DFT results

- ZnLiSBr (space group P3m1, trigonal): LDA (remark: without LO-TO splitting) highest phonon wavenumber at q = 0 (without LO–TO splitting) 437 cm-1
- PtNiF6 (space group R-3, rhombohedral), -0.75% biaxial strain in the (10-10) plane: PBEsol+DMFT largest long-lived d-shell local moment in the paramagnetic state 1.915 μ_B, instantaneous d-shell moment (maximum over sites) 1.940 μ_B
- ordered Mg0.5Hg0.5S (space group R-3m, rhombohedral), +0.5% biaxial strain in the (0001) plane: WC computed minimum direct band gap 1.973 eV
- ordered In0.2Al0.8N (space group R-3m, rhombohedral): LAK computed E_g 3.99 eV; vs experiment: In0.2Al0.8N (alloy, P63mc): band gap 4.24 eV (film, along c, 300 K, spectroscopic ellipsometry)
- Cu4YLi (space group F-43m, cubic): r2SCAN-L enthalpy of formation -0.19 eV per atom
- Sr2MnHgO2Se2 (space group Cm): HSE06 mean atomic volume 22.6 A^3/atom
- Hg3S2Se (space group C2/c, monoclinic): PET-OMat-S (machine-learned potential) (remark: without LO-TO splitting) highest phonon wavenumber at q = 0 (without LO–TO splitting) 343 cm-1
- Al3PAs2 (space group Imm2, orthorhombic): r2SCAN longest Al bond length in the first coordination shell 2.456 Å
- SnAuCu (space group I4/mmm, tetragonal), +0.5% biaxial strain in the (001) plane: PET-OMAD-S (machine-learned potential) lowest optical phonon frequency at Γ (imaginary shown as negative) 29.72 cm-1
- Al3In2As2Sb3 (space group R3m, rhombohedral): r2SCAN+D4 (remark: doubtful: the gap is so narrow that the bands may be crossed or inverted) computed minimum direct band gap 0.053 eV
- CdPb3Se2Te2 (space group R3m, rhombohedral): PET-MAD-S 1.6 (machine-learned potential) C44 22.31 GPa, polycrystalline Poisson's ratio ν (Hill average) 0.333, polycrystalline longitudinal elastic wave velocity v_l 2.907 km/s, transverse wave speed c_T in a polycrystalline solid 1.456 km/s, elastic Debye temperature θ_D 155.6 K
- Al3RhMg2 (space group R-3m, rhombohedral): r2SCAN+SOC near-Fermi-level density of states (DOS, window half-width ≈ 0.4 eV) 0.321 states/eV per atom
- PtSiGe (space group Pmn2_1, orthorhombic): HSE06 compression modulus 148 GPa
- TiSrO3 (space group Imma, orthorhombic): r2SCAN average high-frequency dielectric constant 5.645, static refractive index n(0) averaged over directions 2.376; vs experiment: TiSrO3 (Pm-3m): electronic permittivity 6.2 (from n squared); TiSrO3 (cubic, Pm-3m): refractive index 2.38 (at 656.3 nm)
- HfS (space group P6_3/mmc, hexagonal), on the lattice of TiS: SCAN+rVV10 near-Fermi-level density of states (DOS, window half-width ≈ 0.2 eV) 0.360 states/eV per atom, average Fermi velocity 4.997 10⁵ m/s
- Zn3TeS2 (space group I2_12_12_1, orthorhombic), +1% biaxial strain in the (001) plane: HISS computed minimum direct band gap 2.436 eV
- β-Si3N4 (space group P6_3/m, hexagonal): HSE06 computed E_g 5.81 eV; vs experiment: Si3N4 (amorphous): band gap 5.0 eV (stoichiometric)
- ordered AuBr0.5I0.5 (space group P4_2cm, tetragonal): GW (G0W0@HSE06) computed minimum direct band gap 2.968 eV
- Sc3RuAg2 (space group P4/mmm), +1% uniaxial strain along [001]: PBEsol mean atomic volume 18.2 A^3/atom
- Cu4FeS4 (space group I-42m, tetragonal): LDA near-Fermi-level density of states (DOS, window half-width ≈ 0.2 eV) 0.389 states/eV per atom, spin polarisation of the electronic states near the Fermi level 71.74 %, maximum local spin moment 2.864 μ_B
- CdCu2SiSe4 (space group Pmn2_1, orthorhombic), +2% uniaxial strain along [100]: HSE06 lowest optical phonon frequency at Γ (imaginary shown as negative) 42.87 cm-1
- Ba2LaTaO6 (space group R-3): B3LYP computed E_g 5.49 eV
- RuTa (space group Cmmm, orthorhombic): HSE06 near-Fermi-level density of states (DOS, window half-width ≈ 0.4 eV) 0.597 states/eV per atom
- VWSi2C4 (space group P3m1): r2SCAN (remark: without LO-TO splitting) highest phonon wavenumber at q = 0 (without LO–TO splitting) 833 cm-1